[r²SCAN+rVV10] HfO6SrTi2 in P4/mmm, No. 123, pressurized to 6 GPa: average DOS within approximately ±0.2 eV of the Fermi level = 0.450 states/eV per atom
[GGA-PBEsol] Cu2Pb3Se3Te2 in R-3m, No. 166: average DOS within approximately ±0.2 eV of the Fermi level = 0.636 states/eV per atom
[DFT-LDA] CuIn3Sc2 in P3m1, No. 156: average DOS within approximately ±0.2 eV of the Fermi level = 0.273 states/eV per atom
[TM] Co5Mn2Pt in P4mm, No. 99, under biaxial strain of +3% in the (110) plane: average DOS within approximately ±0.2 eV of the Fermi level = 0.852 states/eV per atom, electron spin polarization in an energy window around E_F = -42.30 %, maximum spin magnetic moment on a single atom = 3.447 Bohr magnetons
[GGA-PBEsol] Au6GeSr2 in Fm-3m, No. 225, keeping the Sr2Au6Sn lattice: average DOS within approximately ±0.2 eV of the Fermi level = 0.327 states/eV per atom
[DFT-LDA] BaGe2Mn2 in I4/mmm, No. 139, under biaxial strain of +2% in the (001) plane: average DOS within approximately ±0.2 eV of the Fermi level = 0.662 states/eV per atom, electron spin polarization in an energy window around E_F = -56.28 %, maximum spin magnetic moment on a single atom = 1.964 Bohr magnetons, magnetocrystalline anisotropy K per atom (K > 0 for an easy axis) = 0.386 meV per atom, K_u = 3.139 MJ/m³, orbital magnetic moment μ_L of the most magnetic species = 0.054 Bohr magnetons [experimental value: unstrained BaGe2Mn2 (I4/mmm): ordered moment = 3.66 μB (for Mn, 2 K, neutron powder diffraction)]
[GGA-PBEsol] Cr3Sn in Pm-3n, No. 223: average DOS within approximately ±0.2 eV of the Fermi level = 0.966 states/eV per atom
[r²SCAN] AsGaN4Sb4 in I-4m2, No. 119 (remark: doubtful): average DOS within approximately ±0.2 eV of the Fermi level = 0.340 states/eV per atom
[GGA-PBEsol] Cl6In2RbTi in R3, No. 146: average DOS within approximately ±0.2 eV of the Fermi level = 0.667 states/eV per atom, electron spin polarization in an energy window around E_F = 100 %, maximum spin magnetic moment on a single atom = 0.872 Bohr magnetons
[DFT-LDA] Ce2STeH2 in P-3m1: average DOS within approximately ±0.2 eV of the Fermi level = 2.291 states/eV per atom, electron spin polarization in an energy window around E_F = 82.08 %, maximum spin magnetic moment on a single atom = 0.838 Bohr magnetons
[r²SCAN] L10 FeNi, applied [100]–[001] shear of +2.25%: average DOS within approximately ±0.2 eV of the Fermi level = 0.608 states/eV per atom, average electron speed at the Fermi level = 5.248 10⁵ m/s, electron spin polarization in an energy window around E_F = -56.14 %, maximum spin magnetic moment on a single atom = 2.929 Bohr magnetons, energy relative to the unstrained structure = 1.962 meV per atom, shear stress τ = 2.595 GPa [experimental value: unstrained Fe0.5Ni0.5 (alloy, Fm-3m): ordered moment = 2.6 μB (for Fe, neutron diffraction and magnetometry)]
[r²SCAN] MoNbS4, two-dimensional crystal: average DOS within approximately ±0.2 eV of the Fermi level = 0.476 states/eV per atom
[r²SCAN] 1T-HfTe2 in P-3m1, -3.6% biaxial strain in the (0001) plane: average DOS within approximately ±0.2 eV of the Fermi level = 0.258 states/eV per atom, average electron speed at the Fermi level = 5.311 10⁵ m/s
[LAK] FeB-type SiTi in Pnma, No. 62, applied [001]–[010] shear of +6.75%: average DOS within approximately ±0.2 eV of the Fermi level = 0.276 states/eV per atom
[HLE17] SnTaTi2 in P42/mmc, No. 131: average DOS within approximately ±0.2 eV of the Fermi level = 1.820 states/eV per atom
[r²SCAN] HfN4Sc3 in Cmmm, No. 65, under uniaxial strain of -1% in the [001] direction: average DOS within approximately ±0.2 eV of the Fermi level = 0.137 states/eV per atom, energy relative to the unstrained structure = 1.609 meV per atom, uniaxial normal stress (compression negative) = -4.392 GPa
[PBEsol+SOC] UCoGa in P-62m: average DOS within approximately ±0.2 eV of the Fermi level = 1.473 states/eV per atom, maximum spin magnetic moment on a single atom = 0.961 Bohr magnetons, maximum magnitude of the site-projected orbital moment = 0.960 Bohr magnetons
[vdW-DF-cx] Mo3Co2Ni in P-6m2, on the lattice of Mo3Ru2Ni: average DOS within approximately ±0.2 eV of the Fermi level = 1.141 states/eV per atom, electron spin polarization in an energy window around E_F = -9.78 %, maximum spin magnetic moment on a single atom = 0.686 Bohr magnetons
[r²SCAN] InRh2U2 in P4/mbm, No. 127: average DOS within approximately ±0.2 eV of the Fermi level = 1.256 states/eV per atom, electron spin polarization in an energy window around E_F = 50.82 %, maximum spin magnetic moment on a single atom = 1.968 Bohr magnetons
[GGA-PBEsol] Ca2Ir3Pb in R-3m: average DOS within approximately ±0.2 eV of the Fermi level = 0.915 states/eV per atom
[DFT-LDA] PbS4SnZn2 in Pmmm, No. 47: average DOS within approximately ±0.2 eV of the Fermi level = 0.209 states/eV per atom
[vdW-DF-cx] HfTiSe2Te2 in Cm: average DOS within approximately ±0.2 eV of the Fermi level = 0.276 states/eV per atom
[HSE] Ba4Pt in Pm-3m, -0.75% biaxial strain in the (001) plane: average DOS within approximately ±0.2 eV of the Fermi level = 0.756 states/eV per atom, energy relative to the unstrained structure = 0.683 meV per atom, average in-plane stress (σ_xx + σ_yy)/2 (tensile > 0) = -0.254 GPa
[BEEF-vdW] Ta4Ti5V in P4/mmm, No. 123, keeping the Ta4VMn5 lattice: average DOS within approximately ±0.2 eV of the Fermi level = 1.521 states/eV per atom
[N12] CrRh6Y in P4/mmm, No. 123: average DOS within approximately ±0.2 eV of the Fermi level = 0.908 states/eV per atom
[LAK] C4HfSiTa2 in P3m1, No. 156: average DOS within approximately ±0.2 eV of the Fermi level = 0.184 states/eV per atom
[r²SCAN] Ge2Pd2PtSiTi3 in Amm2, No. 38, under uniaxial strain of +3% in the [001] direction: average DOS within approximately ±0.2 eV of the Fermi level = 0.439 states/eV per atom, energy relative to the unstrained structure = 7.255 meV per atom, uniaxial normal stress (compression negative) = 5.067 GPa
[HSE] Ge2Li in R-3m, No. 166: average DOS within approximately ±0.2 eV of the Fermi level = 0.279 states/eV per atom, average electron speed at the Fermi level = 8.906 10⁵ m/s
[r²SCAN] NiS2 in P-3m1, No. 164: average DOS within approximately ±0.2 eV of the Fermi level = 0.404 states/eV per atom, average electron speed at the Fermi level = 4.176 10⁵ m/s
[r²SCAN+rVV10] MoPtS4 in C2/m, No. 12, keeping the PtMoSe4 lattice: average DOS within approximately ±0.2 eV of the Fermi level = 0.536 states/eV per atom
[HSE] InAsSTe2 in Imm2, on the lattice of InSbSTe2 (remark: doubtful): average DOS within approximately ±0.2 eV of the Fermi level = 0.351 states/eV per atom
[PBEsol+SOC] Au7Co in Fm-3m, No. 225 (remark: not the ground state): average DOS within approximately ±0.2 eV of the Fermi level = 0.790 states/eV per atom, maximum spin magnetic moment on a single atom = 1.847 Bohr magnetons, maximum magnitude of the site-projected orbital moment = 0.160 Bohr magnetons